DFT results

PBE predicts that BaPt$_{5}$ intermetallic (P6/mmm) has a calculated E$_{g}$ of 0.00 eV.
HSE06@PBE gives the (010) facet of SnHfS$_{3}$ (tin hafnium sulfide) (Pnma) (5.5 Å film) a calculated E$_{g}$ of 2.46 eV.
LDA predicts that the (001) facet of Mg$_{2}$ZnO$_{3}$ (magnesium zinc oxide) (Immm) (9.1 Å film) has a calculated E$_{g}$ of 1.12 eV.
WC predicts that HgReO3 (Pm-3m) has a calculated E$_{g}$ of 0.00 eV.
PBE predicts that the (100) facet of GaAlO$_{3}$ (gallium aluminum oxide) (Pmn2$_{1}$) (9.2 Å film) (remark: doubtful: the cells may differ in a second way, such as a distortion that only some of them made, so their differences needn't come from the stated change) has a calculated E$_{g}$ of 2.55 eV. Experimentally, GaAlO3 (alloy, R-3c) has a band gap of 6.45 eV (film, XPS energy-loss onset).
LDA predicts that the (010) facet of Al$_{4}$PAsSb$_{2}$ (Cm) (10.4 Å film) has a calculated E$_{g}$ of 0.55 eV.
revPBE gives rhombohedral CuCdHfSnO₆ (#146) a calculated E$_{g}$ of 0.00 eV.
HSE06@PBE predicts that Nb$_{2}$O$_{5}$ (niobium oxide) (Pbam) has a calculated E$_{g}$ of 4.37 eV. Experimentally, Nb2O5 (phase not stated) has a band gap of 3.4 eV (approximate).
HSE06@PBE predicts that the (001) facet of pyrite-type CdS$_{2}$ (15.7 Å film) (remark: doubtful: the k-points may have missed a band edge, or a crossing of bands) has a calculated E$_{g}$ of 2.26 eV.
r2SCAN predicts that the (10$\bar{1}$0) facet of delafossite PdCoO$_{2}$ (4.1 Å film) has a calculated E$_{g}$ of 0.00 eV. When bulk PdCoO2 (delafossite, R-3m) is measured, the band gap is 0 eV (metallic, no gap).
PBEsol gives breithauptite (NiSb) (P6$_{3}$/mmc) a calculated E$_{g}$ of 0.00 eV.
PBE+D3(BJ) gives a sheet of CuI (copper iodide) (P3m1) (1 layer) a calculated E$_{g}$ of 2.05 eV. Measurements on bulk CuI (sphalerite, F-43m) find a band gap of 2.95 eV (298 K, direct).